La₂Pd₄BiSb₃ in P-4m2, neutral point defect Pd_{Sb} (5-fold site), 30 atoms/cell | optPBE-vdW | density of states within about 0.4 eV of the Fermi level: 0.505 states/eV per atom
Ba₂CuZn₇ in P-4m2, point defect Ga_{Zn} (site 2 of 5), dopant: Ga, 14.3% | r2SCAN+SOC | density of states within about 0.4 eV of the Fermi level: 0.517 states/eV per atom
SrMg₆Zn₄ in P-6m2, neutral point defect V_{Zn} (9-fold site), 33 atoms/cell | HSE06 | density of states within about 0.4 eV of the Fermi level: 0.337 states/eV per atom
CrSb₃S₈ in R-3m, neutral point defect Fᵢ, 24 atoms/cell | LDA | density of states within about 0.4 eV of the Fermi level: 0.417 states/eV per atom
AgAu₅ in P-1 | HSE06 | density of states within about 0.4 eV of the Fermi level: 0.221 states/eV per atom
Ti₂ZrRh₃ in P4/mmm | r²SCAN | density of states within about 0.4 eV of the Fermi level: 0.851 states/eV per atom
HfZr₄TiN₆ in P4mm | r²SCAN | density of states within about 0.4 eV of the Fermi level: 0.353 states/eV per atom
AuCuIn₂Sn₄ in P3m1 | PBEsol | density of states within about 0.4 eV of the Fermi level: 0.465 states/eV per atom
Mg₅Sc₃ in Cmmm, neutral point defect V_{Sc} (14-fold site), 32 atoms/cell | PBEsol | density of states within about 0.4 eV of the Fermi level: 0.913 states/eV per atom
CaMg₁₄Hf in P-6m2, point defect Sn_{Mg} (next to 2 Ca and 10 Mg), substituted fraction x = 1/28 | HSE06 | density of states within about 0.4 eV of the Fermi level: 0.433 states/eV per atom
Ga₃BN₂As₂ in Cm | r2SCAN+D3(BJ) | density of states within about 0.4 eV of the Fermi level: 0.049 states/eV per atom
SnGeSi7C3 in Cm | r2SCAN-L | density of states within about 0.4 eV of the Fermi level: 0.167 states/eV per atom
LaNi₄Au in P-6m2, neutral point defect V_{Ni} (8-fold site), 36 atoms/cell | r²SCAN | density of states within about 0.4 eV of the Fermi level: 0.805 states/eV per atom | spin polarisation near the Fermi level: -48.68 % | largest spin moment on one atom: 0.481 μB
Ti₂CrIr₂CoGa₂ in P-4m2, point defect Cu_{Cr}, substituted fraction x = 1/4 | vdW-DF-C09 | density of states within about 0.4 eV of the Fermi level: 0.618 states/eV per atom | spin polarisation near the Fermi level: -23.98 % | net spin moment of the cell: 8.877 μB | largest spin moment on one atom: 2.859 μB
RhCo₃ in Pm-3m, point defect Au_{Rh}, substituted fraction x = 1/8 | LDA | density of states within about 0.4 eV of the Fermi level: 1.532 states/eV per atom | spin polarisation near the Fermi level: -23.77 % | largest spin moment on one atom: 1.572 μB
ordered ZrIn₀.₅Al₀.₅ in P4/mmm, point defect Cd_{Al}, substituted fraction x = 1/8 | PBEsol | density of states within about 0.4 eV of the Fermi level: 0.680 states/eV per atom
Y₄CuSn₈ in Pmm2, point defect La_{Y} (site 2 of 4), substituted fraction x = 1/8 | rev-vdW-DF2 | density of states within about 0.4 eV of the Fermi level: 0.385 states/eV per atom
HfCoAl₅ in P4/mmm | PBEsol | density of states within about 0.4 eV of the Fermi level: 0.350 states/eV per atom
CaZnGe in P31m | HSE06 | density of states within about 0.4 eV of the Fermi level: 0.090 states/eV per atom
zeta-Cu₁₀Sn₃ in P6₃/m, point defect In_{Sn}, substituted fraction x = 1/6 | r²SCAN (remark: doubtful) | density of states within about 0.4 eV of the Fermi level: 0.215 states/eV per atom
MgV2O4 in I41/amd, Cu substituting for V, 1 in 8 | PBEsol | density of states within about 0.4 eV of the Fermi level: 0.600 states/eV per atom | spin polarisation near the Fermi level: 3.49 % | net spin moment of the cell: 0.714 μB | largest spin moment on one atom: 1.341 μB
A15 Ta₃Au | HISS | density of states within about 0.4 eV of the Fermi level: 0.808 states/eV per atom
La₂ZnN₂ in I4/mmm, point defect Ga_{Zn}, substituted fraction x = 1/5 | r²SCAN | density of states within about 0.4 eV of the Fermi level: 0.243 states/eV per atom
HfPt₈ in I4/mmm, neutral point defect Oᵢ, 27 atoms/cell | r2SCAN-L | density of states within about 0.4 eV of the Fermi level: 0.883 states/eV per atom
NiFe in P6₃/mmc | BEEF-vdW | density of states within about 0.4 eV of the Fermi level: 1.019 states/eV per atom | spin polarisation near the Fermi level: -51.78 % | largest spin moment on one atom: 2.502 μB; vs experiment: NiFe (alloy, Fm-3m): ordered moment 2.6 μB (for Fe, neutron diffuse scattering)
Hf₅Ge₃ in P6₃/mcm, point defect Mo_{Ge}, substituted fraction x = 1/12 | r2SCAN+SOC | density of states within about 0.4 eV of the Fermi level: 0.547 states/eV per atom
CaMg₄Sn₃ in P4/mmm, point defect Cd_{Mg}, dopant: Cd, 12.5% | PBEsol | density of states within about 0.4 eV of the Fermi level: 0.289 states/eV per atom
Ba₂CuO₃ in Immm, point defect Mo_{Cu}, substituted fraction x = 1/5 | PBEsol | density of states within about 0.4 eV of the Fermi level: 0.236 states/eV per atom
CaNi₃CuB in P6/mmm, point defect Mn_{Cu}, substituted fraction x = 1/6 | r²SCAN | density of states within about 0.4 eV of the Fermi level: 0.370 states/eV per atom | spin polarisation near the Fermi level: -3.07 % | net spin moment of the cell: 4.413 μB | largest spin moment on one atom: 3.989 μB
Ti4AlCN2 in P63/mmc | LDA | density of states within about 0.4 eV of the Fermi level: 0.426 states/eV per atom
LaYAl₂ in Fm-3m, point defect Ni_{Al}, substituted fraction x = 1/16 | HSE06 | density of states within about 0.4 eV of the Fermi level: 0.400 states/eV per atom
Co₄Pt₅Zn in P4/mmm | HSE06 (remark: doubtful: the cell isn't fully relaxed) | density of states within about 0.4 eV of the Fermi level: 0.411 states/eV per atom | spin polarisation near the Fermi level: -54.48 % | shear modulus (Hill average): 65.34 GPa | Young's modulus (Hill average): 172.9 GPa | elastic constant C11: 303.4 GPa | elastic constant C12: 99.24 GPa